Computed values

DFT-r2SCAN predicts that NbTaTi2O8 (C222, orthorhombic) has a density of 5.526 g/cm³, a mean distance to the nearest neighbour of 1.993 Å, a lattice constant a of 5.532 Å, a lattice constant b of 9.773 Å, a lattice constant c of 5.532 Å and a mean distance from the Ta site to its 6 nearest neighbours of 1.989 Å. r2SCAN+D3(BJ) predicts that C9H3F2NO2S (C2/c, monoclinic) has a calculated band gap of 2.95 eV. PBEsol+SOC predicts that MoCoFe2 (P4/mmm, tetragonal) has a density of states within about 0.2 eV of the Fermi level of 1.035 states/eV per atom, a largest spin moment on one atom of 0.649 μB and a largest orbital moment on one atom, in size of 0.026 μB. Measurements on In0.5Ga0.5N (alloy, wurtzite, P63mc) find a band gap of 1.75 eV (film, 295 K, optical absorption). DFT-HSE06 predicts that ordered In0.5Ga0.5N (P-3m1, trigonal) has a calculated smallest direct gap of 1.833 eV and a hole mass (harmonic mean over directions) of 0.590 m_e. Measurements on SrNi2Ge2 (I4/mmm) find a = 4.181, c = 10.251 Å (powder XRD). DFT-PBEsol gives SrNi2Ge2 (I4/mmm, tetragonal) a density of 6.722 g/cm³, a mean distance to the nearest neighbour of 2.528 Å, a lattice constant a of 4.118 Å, a lattice constant c of 10.20 Å and a mean distance from the Sr site to its 16 nearest neighbours of 3.259 Å. SevenNet-0 (machine-learned potential) gives VNi5 (Cmmm) (+3% uniaxial strain along [001], other dimensions held) an energy relative to the unstrained cell of 7.567 meV/atom and a uniaxial stress, positive in tension of 7.242 GPa. DFT-r2SCAN predicts that TiWAl6 (C2/m, monoclinic) (-1% uniaxial deformation along [100]) has a longest distance from Ti to its first shell of neighbours of 2.827 Å and a mean transverse strain of 0.181 %. mBJ+SOC gives cubic thallium cadmium fluoride a calculated band gap of 5.49 eV. MACE-MPA-0 (machine-learned potential) gives TiCuNi3Al (Amm2, orthorhombic) a lowest optical phonon at the zone centre (negative if imaginary) of 26.39 cm⁻¹. DFT-PBEsol predicts that Ca2IrO4 (I4/mmm, tetragonal) has a density of states within about 0.2 eV of the Fermi level of 0.491 states/eV per atom, a shear modulus (Hill average) of 54.82 GPa, a Young's modulus (Hill average) of 147.9 GPa, an elastic constant C11 of 271.5 GPa, an elastic constant C12 of 157.4 GPa and an elastic constant C13 of 76.39 GPa. DFT-PBEsol predicts that Au2ZnIn3 (Pn-3m, cubic) (at the lattice parameters of Au2Al3Zn) (remark: doubtful) has a density of states within about 0.4 eV of the Fermi level of 0.324 states/eV per atom. DFT-r2SCAN gives Sc2Ni2Se7 (Fd-3m, cubic) a density of states within about 0.4 eV of the Fermi level of 0.379 states/eV per atom. DFT-PBEsol gives Hf2MoSiC4 (P3m1, trigonal) a volume of 13.5 Å³/atom. DFT-PBEsol gives ZrAlGe (Cmcm, orthorhombic) a density of states within about 0.2 eV of the Fermi level of 0.459 states/eV per atom. rSCAN gives LiHg2InSe2S2 (P-4, tetragonal) (ε_biax = +2% in the (001) plane, all other strains zero) a hole mass (harmonic mean over directions) of 0.336 m_e. DFT (LDA) gives W2FePt9 (P4/mmm, tetragonal) a formation energy of -0.15 eV/atom. SevenNet-l3i5 (machine-learned potential) predicts that WMo2CrC4 (Cm, monoclinic) has a formation energy of -0.07 eV/atom. In the lab, LaFeO3 (orthorhombic perovskite, Pnma) shows an ordered moment of 3.9 μB (for Fe). DFT-r2SCAN predicts that LaFeO3 (R-3c) (spins up-down-up-down) (remark: doubtful) has a largest spin moment on one atom of 3.961 μB and an energy relative to the parallel start of -326.2 meV per Fe atom. DFT-r2SCAN gives Cd3Hg4S3Se4 (R3m, rhombohedral) a density of 8.234 g/cm³, a mean distance to the nearest neighbour of 2.797 Å, a lattice constant a of 3.971 Å, a lattice constant c of 68.74 Å and a mean distance from the Hg site to its 6 nearest neighbours of 2.846 Å. PET-OMat-S (machine-learned potential) gives TiW3C2N2 (P3m1) an elastic constant C44 of 193.8 GPa, a Poisson's ratio (Hill average) of 0.241, a longitudinal speed of sound in a polycrystal of 6.795 km/s, a transverse speed of sound in a polycrystal of 3.970 km/s and an elastic Debye temperature of 600.5 K. vdW-DF3-opt1 predicts that MgCd3SSe3 (P3m1, trigonal) (-3% biaxial strain parallel to (0001)) has a calculated band gap of 0.76 eV. DFT-PBEsol predicts that Y2TaMoCSi2 (Cm, monoclinic) (at the lattice parameters of Y2CrMoCSi2) has a density of states within about 0.2 eV of the Fermi level of 0.441 states/eV per atom. DFT-r2SCAN gives SnCd2STe2 (P-3m1, trigonal) a density of 6.550 g/cm³, a mean distance to the nearest neighbour of 2.946 Å, a lattice constant a of 4.223 Å, a lattice constant c of 10.36 Å and a mean distance from the Cd site to its 6 nearest neighbours of 2.933 Å. EV93 predicts that C6H18SSi2 (C2/c, monoclinic) (at 2 gigapascals) has a calculated band gap of 5.83 eV. rev-vdW-DF2 gives In5Ga3Te4Se4 (P3m1, trigonal) a formation energy of -0.36 eV/atom. HSE06+D3 predicts that C6H4F8N2O6 (P-1, triclinic) (ε_biax = +1.6% in the (100) plane, all other strains zero) has a calculated smallest direct gap of 6.414 eV, an energy relative to the unstrained cell of -0.366 meV/atom and a mean in-plane stress, positive in tension of 0.434 GPa. rev-vdW-DF2 predicts that Fe8S4TeSe3 (I4mm, tetragonal) (+3.6% uniaxial deformation along [100]) has a density of states within about 0.4 eV of the Fermi level of 0.785 states/eV per atom, an energy relative to the unstrained cell of 5.473 meV/atom and a uniaxial stress, positive in tension of 3.025 GPa. DFT-PBEsol predicts that CdGe2 (R-3m) has an elastic constant C13 of 42.08 GPa, an elastic constant C33 of 84.97 GPa, an elastic constant C44 of 11.17 GPa, a Poisson's ratio (Hill average) of 0.354, a longitudinal speed of sound in a polycrystal of 3.470 km/s and a transverse speed of sound in a polycrystal of 1.651 km/s. rigid-ion Morse (force field) gives beta-Al2TiO5 (Cmcm) (+2% uniaxial strain along [001]) (remark: doubtful: it relaxed to a cell whose proportions differ from the given one's by over 8%) an energy relative to the unstrained cell of 2.009 meV/atom and a uniaxial stress, positive in tension of 3.060 GPa. PET-OMat-S (machine-learned potential) gives B2 VRu (Pm-3m, cubic) (starting from the P4/mmm structure) a shear modulus (Hill average) of 68.56 GPa, a Young's modulus (Hill average) of 186.8 GPa, an elastic constant C11 of 285.0 GPa, an elastic constant C12 of 197.5 GPa, an elastic constant C44 of 92.66 GPa and an energy relative to the CsCl type structure of 0.00 meV/atom. rVV10 gives tin(IV) fluoride (C2/c, monoclinic) a lowest optical phonon at the zone centre (negative if imaginary) of 107.5 cm⁻¹. r2SCAN+D3(BJ) predicts that C3S2 (Cmce) has a formation energy of 0.54 eV/atom.